According to GGA-PBE, VTaSe₅ (I4mm) has a density of states within about 0.2 eV of the Fermi energy of 0.562 states/eV per atom, a degree of spin polarisation around EF of 38.93 % and a largest on-site spin moment of 0.925 μ_B. According to r²SCAN, SnTi₂SrO₆ (P4/mmm) (remark: doubtful) has an electron effective mass m* of 0.65 m_e. According to r²SCAN, hafnium silicate (P6̄m2) (remark: without LO-TO splitting) has a highest Γ-point phonon frequency of 1197 1/cm. Experimentally, HfSiO4 (I41/amd) has a highest zone-centre phonon of 1022 cm⁻¹ (powder, Raman spectroscopy). According to DFT-LDA, Bi₂Mn₂Ba (I4/mmm) (+2.4% biaxial strain in the (100) plane) has a magnetic moment of 0.00 μB/atom. At the MACE-MPA-0 (machine-learned potential) level, CdZn5S5Se (P3m1) shows a formation enthalpy of -0.75 eV/atom. According to rSCAN, PbNi3SnS2 (R-3m) (+2.4% biaxial strain in the (0001) plane) has a calculated VBM–CBM gap of 0.00 eV. According to EAM (force field), CuCoFe (P3m1) (remark: without LO-TO splitting) has a highest Γ-point phonon frequency of 262 1/cm. At the B3LYP level, copper aluminum ditelluride (P3m1) shows a calculated smallest valence-to-conduction band gap at the same k-point of 0.291 eV. Experiment gives CuAlTe2 (I-42d) a band gap of 2.06 eV (approximate). According to SevenNet-0 (machine-learned potential), MgHgNF (P3m1) has a mean atomic volume of 15.9 A^3/atom. At the r²SCAN level, GaMnCu₂Te₄ (I4̄) (+1.6% biaxial strain in the (001) plane) shows a magnetic moment of 0.50 μB/atom. According to GGA-PBEsol, GdCl3 (P63/m) (-1% uniaxial strain along [0001]) has a magnetic moment of 1.75 μB/atom. Measurements on unstrained GdCl3 (P63/m) find a saturation moment per atom of 1.75 μB. At the r²SCAN level, a nanosheet of Bi₂SnTe₄ shows a calculated VBM–CBM gap of 0.98 eV. At the GGA-PBE level, tetragonal PbTiO3 (P4mm) (+2% biaxial strain in the (110) plane) shows a perpendicular strain ε⊥ along the (110) normal of -0.734 %. According to GGA-PBE, a sheet of BiSb3Se2Te4 has an E_vac − E_CBM of 4.47 eV. At the PET-OMat-S (machine-learned potential) level, PbHgZn2Te4 (Cm) shows an incompressibility of 23 GPa. According to GGA-PBEsol, GeSO₃ (P2₁/m) has an εs of 9.6.